DFT results

GGA-PBEsol predicts that Co2Pt5NiSi8 (cobalt platinum nickel silicide) in Cm, monoclinic (+2% strain along [100], no Poisson relaxation) has an average DOS within approximately ±0.4 eV of the Fermi level of 0.268 states/eV per atom, an E_strained − E_unstrained of 5.049 meV/atom and a uniaxial stress σ (positive in tension) of 5.881 GPa. GGA-PBE predicts that R8 Si has a bulk elastic modulus of 80 GPa. Measurements on it find a bulk modulus of 108 GPa (Si-XII (r8), pressure derivative fixed at 5, compression). LDA predicts that ordered Zn0.5Hg0.5Te in P-4m2, tetragonal (+1.5% (001) biaxial strain, out-of-plane dimension fixed) has an E_strained − E_unstrained of 4.713 meV/atom and a half-trace of the in-plane stress tensor (compression negative) of 1.577 GPa. Tersoff (force field) gives 24R-SiC (ε_biax = +0.75% in the (0001) plane) a V/N of 10.2 A^3/atom. Experimentally, unstrained SiC (24-layer polytype, R3m) has a volume of 10.37 Å³/atom (diffraction). GGA-PBEsol gives BaCl2 in P-62m (-1.5% uniaxial strain along [11-20]) a strain averaged over the two transverse directions of 0.538 %. PET-MAD-S 1.6+D3(BJ) (machine-learned potential) predicts that GeC in P3m1 has a V/N of 11.8 A^3/atom. HSE06@PBE predicts that β-Ga2O3 in C2/m (+3% biaxial strain in the (100) plane) has a theoretical band gap of 3.79 eV. In the lab, unstrained Ga2O3 (monoclinic, C2/m) shows a band gap of 4.9 eV. GGA-PBE gives face-centered cubic Co a D_calc of 8.990 g/cm³, an average nearest-neighbor distance of 2.488 Å, a unit-cell edge length a of 3.518 Å and an average distance from the Co site to its 12 nearest neighbors of 2.488 Å. When it is measured, the density is 8.8 g/cm³ (fcc, 298 K) and a = 3.548 Å (α, fcc, phase not stable at room temperature, measurement temperature unclear). GGA-PBEsol gives WB4 (tungsten boride) in Immm, orthorhombic a ΔH_f of -0.16 eV atom⁻¹. PET-OMAD-S (machine-learned potential) gives TaVN in P4/nmm a C44 of 129.3 GPa, a Poisson's ratio (Hill) of 0.260, a polycrystalline P-wave velocity of 6.283 km/s, a speed of sound (shear waves, polycrystal) of 3.579 km/s and a Debye temperature Θ_D from the average sound velocity of 527.3 K. LDA predicts that SnPtS4 (tin platinum sulfide) in P3m1, trigonal (ε_[11-20] = -1.6%, uniaxial) has a theoretical band gap of 0.52 eV. rigid-ion Morse (force field) predicts that alpha-quartz SiO2 in P3221 (-1.2% biaxial strain in the (10-10) plane) has an E_strained − E_unstrained of 1.177 meV/atom and a half-trace of the in-plane stress tensor (compression negative) of -1.262 GPa. r²SCAN gives GaGeInO4 in R3m, rhombohedral a lowest optical phonon frequency at Γ (imaginary shown as negative) of 49.31 cm^-1. PET-OMat-S (machine-learned potential) predicts that GeTiO4 in F-43m, cubic has a V/N of 23.1 A^3/atom. EAM (force field) predicts that the Ta-W-Co compound TaWCo in P3m1, trigonal has a lowest optical phonon frequency at Γ (imaginary shown as negative) of 41.57 cm^-1. r²SCAN gives Sr4ZrTi3O12 (strontium zirconium titanium oxide) in Pmmm, orthorhombic (pressure: 6 GPa) a CBM effective mass of 0.65 m_0.